DFT results

We ran TPSS on a sulfur-on-selenium substitution (site 2 of 4) in NbMo3Se8 (P-6m2) (1 of 24 replaced) and found that its electronic density of states near the Fermi level (within about 0.4 eV) is 0.227 states/eV per atom.

We ran r²SCAN on a film with its surfaces parallel to the (010) planes of Li2TlCl3 (~8 Å thick, indexed on the ordered crystal's axes) and found that its conduction band minimum below the vacuum level is 2.8 eV.

When a sheet of Sn3GeS4Se4 is calculated with GGA-PBEsol, the conduction band minimum below the vacuum level is 5.4 eV.

When a neutral vacant tin site in Sr4Sn2Bi5 (P-1) (33-atom supercell, referenced to the pure elements) is calculated with r²SCAN, the ΔE_f is 0.4 eV.

When YbNi4P2 (P42/mnm) is calculated with GGA-PBEsol, the atomic volume is 12 Å³ per atom. Measurements on it find a volume of 12.75 Å³/atom (diffraction).

When LaAuAgGe2 (I-4m2) is calculated with r2SCAN+SOC, the calculated VBM–CBM gap is 0.0 eV.

When the (010) surface of TiCo6Al5 (Cmmm) (6.0 Å film) is calculated with HSE, the work function Φ is 4.7 eV.

When corundum-type V2O3 (R-3c) is calculated with HSE (remark: doubtful), the calculated VBM–CBM gap is 0.7 eV. When V2O3 (phase not stated) is measured, the band gap is 0.6 eV (approximate, insulating phase below about 150 K).

We ran HSE on the (10-10) surface of Sc2Te3 (R-3) (8.1 Å film) and found that its mean nearest-neighbor separation is 2.766 Å, its film thickness t from the outermost nuclear positions is 7.113 Å and its separation of the closest pair of atoms is 2.680 Å.

We ran GGA-PBEsol on a silver-on-platinum substitution in delafossite PtCoO2 (doped with 25% silver) and found that its electronic density of states near the Fermi level (within about 0.4 eV) is 0.330 states/eV per atom.

When La5Ga4Al (P4/mmm) is calculated with r²SCAN, the electronic density of states near the Fermi level (within about 0.4 eV) is 0.549 states/eV per atom.

When an iron-on-manganese substitution in MnCo3Se4 (P-43m) (1 of 4 replaced) is calculated with optPBE-vdW, the electronic density of states near the Fermi level (within about 0.4 eV) is 0.973 states/eV per atom, the near-E_F spin polarization is -4.07 % and the largest local magnetic moment (spin contribution) is 1.538 Bohr magnetons.

When CsO3Br(11-20) surface (R3m) (16.1 Å thin film) is calculated with r²SCAN, the conduction band minimum below the vacuum level is 2.2 eV.

We ran HSEsol on PbTe2(001) surface (Pa-3) (11.4 Å thin film) (remark: doubtful: it includes the strain energy of another functional's geometry) and found that its surface energy σ is 0.2 J/m^2.

We ran HISS on AuSnSbTe3(010) surface (P21/m) (4.3 Å thin film) and found that its conduction band minimum below the vacuum level is 4.0 eV.

When the (010) surface of TiVO4 (Imm2) (7.5 Å film) is calculated with GGA-PBEsol, the work function Φ is 4.6 eV.